Calculated properties

The (101) surface of Zr2Ge (I4/mcm) (6.2 Å film) was studied in r²SCAN, where its N(E) within ~0.2 eV of E$_F$ equals 0.919 states/eV per atom.

tetragonal TaNbPd (P4/nmm, tetragonal) was studied in SCAN+rVV10, where its N(E) within ~0.2 eV of E$_F$ equals 0.736 states/eV per atom.

The (110) surface of Ta5Mo (P4/mmm) (9.2 Å film) was studied in HSE06, where its N(E) within ~0.2 eV of E$_F$ equals 0.830 states/eV per atom.

A (110) film of In2Te (about 12 Å thick, with Tl for the outermost In) was studied in r²SCAN, where its N(E) within ~0.2 eV of E$_F$ equals 0.330 states/eV per atom.

The (001) face of monoclinic Ag$_4$Zn$_2$Ga$_5$ (C2/m, monoclinic) (thickness t = 12.6 Å) was studied in HSE06, where its N(E) within ~0.2 eV of E$_F$ equals 0.307 states/eV per atom.

YMn2Si2 (I4/mmm) was studied in r²SCAN, where its N(E) within ~0.2 eV of E$_F$ equals 0.499 states/eV per atom, its spin polarization P close to the Fermi level equals -34.49 % and its largest on-site spin moment equals 2.213 Bohr magnetons. Experimentally, it has an ordered moment of 2.4 μB (for Mn, 80 K, neutron powder diffraction).

Within HSE06, hexagonal Mg$_2$Ga (P$\bar{6}$2m, hexagonal) is found to have a N(E) within ~0.2 eV of E$_F$ of 0.259 states/eV per atom.

The (11$\bar{2}$0) face of trigonal Mg$_2$YAs$_2$ (P$\bar{3}$m1, trigonal) (thickness t = 10.7 Å) was studied in BEEF-vdW, where its N(E) within ~0.2 eV of E$_F$ equals 0.473 states/eV per atom.

Within HSEsol, the (010) face of triclinic Pd$_5$Au$_4$Ag$_2$ (P$\bar{1}$, triclinic) (thickness t = 9.6 Å) is found to have a N(E) within ~0.2 eV of E$_F$ of 0.283 states/eV per atom.

Within r2SCAN+SOC, the (10$\bar{1}$0) face of hexagonal YCuZn (P$\bar{6}$2m, hexagonal) (thickness t = 18.3 Å) is found to have a N(E) within ~0.2 eV of E$_F$ of 0.814 states/eV per atom.

ScRuSi (P-62m) was studied in PBEsol, where its N(E) within ~0.2 eV of E$_F$ equals 0.295 states/eV per atom.

Within BEEF-vdW, the (110) face of tetragonal Ti$_4$Co$_5$Ag (P4/mmm, tetragonal) (thickness t = 8.4 Å) is found to have a N(E) within ~0.2 eV of E$_F$ of 0.741 states/eV per atom.

A (110)-oriented film of MgCu$_5$ (~10 Å slab cut parallel to {311} of the cubic parent structure, with Pd occupying the outermost Cu sites) was studied in r²SCAN (remark: doubtful), where its N(E) within ~0.2 eV of E$_F$ equals 0.338 states/eV per atom.

trigonal W$_2$RuNi$_2$Si$_4$ (P3m1, trigonal) was studied in r²SCAN, where its N(E) within ~0.2 eV of E$_F$ equals 0.403 states/eV per atom.

Within PBEsol, the (001) face of cubic WPt$_{12}$ (Im$\bar{3}$, cubic) (thickness t = 3.7 Å) is found to have a N(E) within ~0.2 eV of E$_F$ of 1.692 states/eV per atom.

The (110) face of cubic ordered Mg$_{0.5}$Zn$_{0.5}$La (Fm$\bar{3}$m, cubic) (thickness t = 8.0 Å) was studied in HSE06, where its N(E) within ~0.2 eV of E$_F$ equals 0.635 states/eV per atom.

The (110) face of tetragonal HfTiNbPd (P4mm, tetragonal) (thickness t = 9.2 Å) was studied in HSE06, where its N(E) within ~0.2 eV of E$_F$ equals 0.818 states/eV per atom.

Within EV93, the (100) face of tetragonal CsCuF$_3$ (P4/mbm, tetragonal) (thickness t = 12.9 Å) is found to have a N(E) within ~0.2 eV of E$_F$ of 0.156 states/eV per atom, a spin polarization P close to the Fermi level of -9.27 % and a largest on-site spin moment of 0.708 Bohr magnetons.

Within PBEsol, the (001) surface of Mg2La8In (C2/m) (7.6 Å film) is found to have a N(E) within ~0.2 eV of E$_F$ of 1.346 states/eV per atom.

Within LDA, orthorhombic TaW$_2$Mo (Immm, orthorhombic) is found to have a N(E) within ~0.2 eV of E$_F$ of 0.413 states/eV per atom and an average electron speed at the Fermi level of 7.640 10⁵ m/s.

The (100) face of triclinic Ag$_7$Al$_3$ (P$\bar{1}$, triclinic) (thickness t = 7.8 Å) was studied in PBEsol (remark: doubtful), where its N(E) within ~0.2 eV of E$_F$ equals 0.283 states/eV per atom.

The (010) surface of FePd3Cu (Cmcm) (8.9 Å film) was studied in r²SCAN, where its N(E) within ~0.2 eV of E$_F$ equals 0.393 states/eV per atom, its spin polarization P close to the Fermi level equals -33.72 % and its largest on-site spin moment equals 3.559 Bohr magnetons.

The (0001) face of trigonal IrCu$_2$ (P$\bar{3}$m1, trigonal) (thickness t = 6.3 Å) was studied in r²SCAN, where its N(E) within ~0.2 eV of E$_F$ equals 0.867 states/eV per atom.

The (100) face of tetragonal BaCuSi (P4/nmm, tetragonal) (thickness t = 10.4 Å) was studied in r²SCAN, where its N(E) within ~0.2 eV of E$_F$ equals 0.436 states/eV per atom.